compound	symmetry	case	method	volume per atom [Å^3/atom]	experiment
WTa16Cr15O88	R3m, No. 160	-	r2SCAN+rVV10	14	-
chalcopyrite lithium indium ditelluride	I-42d, No. 122	-	r2SCAN+rVV10	33	-
Al2Ag3Rb	Cmcm, No. 63	-	DFT-r2SCAN	23	-
Zr2As3Se	P-4m2, No. 115	no spin	DFT-r2SCAN	20	-
CsCl-type RhY	-	-	DFT-r2SCAN	20	volume = 19.77 Å³/atom (diffraction)
Al3InP4	P-43m, No. 215	-	DFT-r2SCAN	22	-
V4Ni2O9	Cc, No. 9	-	r2SCAN+U	10	-
WBiSbO6	C2, No. 5	-	r2SCAN+rVV10	14	-
SrMg6In2	P4/mmm	-	DFT-r2SCAN	26	-
PuCe6O12	R-3, No. 148	-	DFT-r2SCAN	16	-
ZrHf15O32	Im-3m, No. 229	-	DFT-r2SCAN	11	-
strontium magnesium tungstate (Sr2MgWO6)	I4/m, No. 87	-	r2SCAN+rVV10	12	-